Simulation summary

| Compound | Space group | System | Method | Remark | Result | observed |
|---|---|---|---|---|---|---|
| GeCSi₆ | Pm | - | GGA-PBE | - | shortest distance from Ge to its first shell of neighbours 2.078 Å; longest distance from Ge to its first shell of neighbours 2.078 Å | - |
| Pb₂ZrNbO₆ | R3m | - | revPBE | - | density of states within about 0.2 eV of the Fermi level 0.337 states/eV per atom | - |
| Lu₂ZnS₄ | Fd3̄m | - | MACE-MPA-0 (machine-learned potential) | - | longitudinal speed of sound in a polycrystal 4.380 km/s; transverse speed of sound in a polycrystal 2.296 km/s; elastic Debye temperature 269.9 K | - |
| W2CAl | R-3m | - | PET-OMAD-S (machine-learned potential) | without LO-TO splitting | top optical phonon 733 cm⁻¹ | - |
| GaSb | - | - | HSE | - | computed smallest direct gap 0.724 eV | band gap = 0.72 eV (sphalerite, at Γ) |
| aurivilliusite (Hg₂OI) | - | +1.6% uniaxial strain along [100] | PET-MAD-S 1.6+D3(BJ) (machine-learned potential) | - | volume 25.2 Å³ per atom | unstrained Hg2OI (C2/c): volume = 25.21 Å³/atom (diffraction) |
| PbZnSSe | P3m1 | -1.5% uniaxial strain along [0001] | LDA | without LO-TO splitting | top optical phonon 276 cm⁻¹ | - |
| FeCl₂ | R3̄m | - | LDA | - | volume 18.7 Å³ per atom | volume = 21.91 Å³/atom (diffraction) |
| BaSrTi₂O₆ | P4/mmm | +1% uniaxial strain along [001], other dimensions held | optB88-vdW | - | computed smallest direct gap 1.991 eV | BaSrTi2O6 (alloy, Pm-3m): smallest direct gap = 3.96 eV (film, optical transmittance) |
| Sn₂CGe | P4̄m2 | at 2 GPa | revPBE | - | density of states within about 0.2 eV of the Fermi level 0.157 states/eV per atom; mean Fermi velocity 3.801 10⁵ m/s | - |
| Ca₂TiVO₆ | P4/mmm | - | GGA-PBEsol | - | energy of formation -2.99 eV per atom | - |
| CaH₄ZnO₄ | - | 2D form, -0.5% biaxial strain in its plane | rev-vdW-DF2 | doubtful | hole mass (harmonic mean over directions) 1.256 m_e | - |